{"compound": "tetragonal Sc2V3Si4", "space_group": "P41212", "method": "r²SCAN", "density ρ [g/cm³]": 4.42, "signed distance to the hull of all other phases (positive above) [meV/atom]": -44, "cohesive energy [eV atom⁻¹]": 5.31, "N(E_F) [per eV per atom]": 0.42}
{"compound": "2H-copper indium oxide", "method": "PET-MAD, Reuss's bound at 300 K (on a structure that the potential relaxed and DFT didn't)", "Reuss-averaged bulk modulus B_R at 300 K (ML potential) [GPa]": 122}
{"compound": "NiCoOF3", "space_group": "Cm", "method": "r2SCAN+U", "computed E_gap [eV]": 2.1}
{"compound": "hexagonal TiV4B4P3", "space_group": "P-6m2", "method": "r2SCAN+rVV10", "V/N [A^3/atom]": 11}
{"compound": "2H-tungsten(IV) selenide", "space_group": "P63/mmc", "method": "HSE", "computed minimum direct band gap [eV]": 1.94, "expt.": "smallest direct gap 1.62 eV (300 K, piezoreflectance)"}
{"compound": "CdSiO3", "space_group": "R-3", "method": "HSE", "magnetization M [μB/atom]": 0.0}
{"compound": "orthorhombic KNbS3", "space_group": "Cmc21", "system": "gap: HSE06, wavelength: 589, thickness: 500", "method": "r²SCAN", "computed Kane energy E_P of the lowest direct interband transition [eV]": 0.04}
{"compound": "cubic Ca3BiBr3", "space_group": "Pm-3m", "method": "r2SCAN+rVV10", "highest hole effective mass in any crystal direction [m₀]": 0.47, "energy separation to the next band at the valence band maximum [eV]": 0.00, "minimum energy separation to the next conduction band for states near the CBM [eV]": 0.00, "smallest energy separation to the next band among states near the valence band maximum [eV]": 0.00, "larger of the average electron and hole effective masses [m₀]": 0.53, "electron–hole mass asymmetry (larger mean mass divided by smaller)": 1.13}
{"compound": "hexagonal FrLaO2", "space_group": "P63/mmc", "method": "HSE", "V/N [A^3/atom]": 22}
{"compound": "cubic ScPtZnAl", "space_group": "F-43m", "method": "r²SCAN", "magnetization M [μB/atom]": 0.0}
{"compound": "LuZrRh2", "space_group": "Fm-3m", "method": "GGA-PBEsol", "logarithmic average phonon frequency ω_log [meV]": 11.8, "defect-free London length λ_L [nm]": 44, "clean-limit coherence length [nm]": 182, "Fermi-surface variation of the superconducting energy gap Δ [%]": 81, "λ⟨ω²⟩ [meV²]": 121}
{"compound": "K5Sb2Br", "space_group": "I4/mcm", "method": "r2SCAN+rVV10", "V/N [A^3/atom]": 37}
{"compound": "rhombohedral IrTe6Cl3", "space_group": "R-3c", "method": "G0W0 with spin-orbit coupling", "computed E_gap [eV]": 1.5}
{"compound": "double perovskite Cs2NaScBr6", "method": "r2SCAN+rVV10", "density ρ [g/cm³]": 4.08, "signed distance to the hull of all other phases (positive above) [meV/atom]": -12, "cohesive energy [eV atom⁻¹]": 3.61}
{"compound": "orthorhombic TiP2S6", "space_group": "Fdd2", "method": "r²SCAN", "magnetization M [μB/atom]": 0.0}
{"compound": "cubic lithium hexahydridoplatinate(IV)", "space_group": "Fm-3m", "method": "r2SCAN+rVV10", "V/N [A^3/atom]": 8}